CdGePAs (Cc, no. 9) was studied in HSEsol, where its calculated direct band gap equals 0.945 eV.
ScBi2SbSe6 (Cm, no. 8) was studied in HISS, where its calculated direct band gap equals 1.786 eV and its harmonic mean of the directional hole effective masses equals 0.659 m₀.
Within r2SCAN meta-GGA, the (11-20) surface plane of BaBi2O6 (P-31m, no. 162) (11.2 Å film) is found to have a calculated direct band gap of 1.529 eV. Experimentally, bulk BaBi2O6 (P-31m) has an optical gap of 1.93 eV (diffuse reflectance).
ordered HfS1.75Se0.25 (Cm, no. 8) was studied in r²SCAN+D3(BJ), where its calculated direct band gap equals 1.295 eV.
Within HSE06+D3, a sheet of Al2Se5 (C2/m) (4 layers) is found to have a calculated direct band gap of 2.409 eV.
The (1 0 0) surface plane of ordered CuIn0.5Ga0.5SeTe (C2, no. 5) (11.8 Å film) was studied in HSE06 hybrid DFT, where its calculated direct band gap equals 1.794 eV.
The (100) surface of Rb2MgCl2Br2 (I4/mmm) (10.0 Å film) was studied in HSE06 hybrid DFT, where its calculated direct band gap equals 5.135 eV.
The (1 0 0) surface plane of Cs2ZnSnTe4 (I-42m, no. 121) (18.0 Å film) was studied in r²SCAN+SOC, where its calculated direct band gap equals 1.234 eV.
Within r2SCAN meta-GGA, MgGaNO (Pca2_1, no. 29) is found to have a calculated direct band gap of 2.646 eV.
ordered GaSe0.5S0.5 (Cm, no. 8) was studied in HSE06+D3, where its calculated direct band gap equals 2.452 eV.
The (010) surface of Rb2WF4Cl2 (C2/m) (6.2 Å film) was studied in HSE06 hybrid DFT, where its calculated direct band gap equals 1.505 eV.
Within AM05, CsTiSeS2 (P-1, no. 2) is found to have a calculated direct band gap of 0.871 eV.
Within r2SCAN meta-GGA, Ag2PdO2 (C2/m, no. 12) is found to have a calculated direct band gap of 1.063 eV.
The (0 1 0) surface plane of Al2BAs3 (Imm2, no. 44) (5.7 Å film) was studied in DFT-LDA (remark: doubtful: the gap is so narrow that the bands may be crossed or inverted), where its calculated direct band gap equals 0.453 eV.
The (1 1 0) surface plane of ordered Ge0.75Si0.25 (P2_1/m, no. 11) (10.1 Å film, hydrogen-capped) was studied in HSE06 hybrid DFT, where its calculated direct band gap equals 1.994 eV and its surface formation energy with respect to the bulk and H2 molecules equals 0.344 J/m2.
Within HSE06 hybrid DFT, CaZnP (C2/m, no. 12) is found to have a calculated direct band gap of 1.258 eV and a harmonic mean of the directional hole effective masses of 0.732 m₀.
The (010) surface of Sr3As2 (Immm) (11.9 Å film) was studied in HSE06 hybrid DFT, where its calculated direct band gap equals 0.786 eV.
Within HSE03, Ba2AgSbO6 (I4/m) is found to have a calculated direct band gap of 2.027 eV.
The (11-20) surface of Mg2Cd3Se3Te2 (R3m) (8.8 Å film) was studied in HSE06 hybrid DFT, where its calculated direct band gap equals 2.431 eV.
Within HSE06 hybrid DFT, the (1 0 0) surface plane of KZrF5 (Immm, no. 71) (10.4 Å film) is found to have a calculated direct band gap of 7.975 eV.
A two-dimensional structure of SnS (Cmc2_1, no. 36) (5 layers) was studied in HSE06 hybrid DFT, where its calculated direct band gap equals 1.695 eV. In the lab, bulk SnS (orthorhombic layered, Pnma) shows a smallest direct gap of 1.33 eV (single crystal, 300 K, spectroscopic ellipsometry).
Within vdW-DF2, the (11-20) surface plane of K6O2Se (P-31m, no. 162) (13.8 Å film) is found to have a calculated direct band gap of 0.599 eV.
Within HSE06 hybrid DFT, the (110) surface of AuAlS2 (P2/c) (9.4 Å film) is found to have a calculated direct band gap of 2.131 eV.
Within HSE06 hybrid DFT, the (11-20) surface plane of CaTiSb2 (R3m, no. 160) (6.0 Å film) is found to have a calculated direct band gap of 0.791 eV.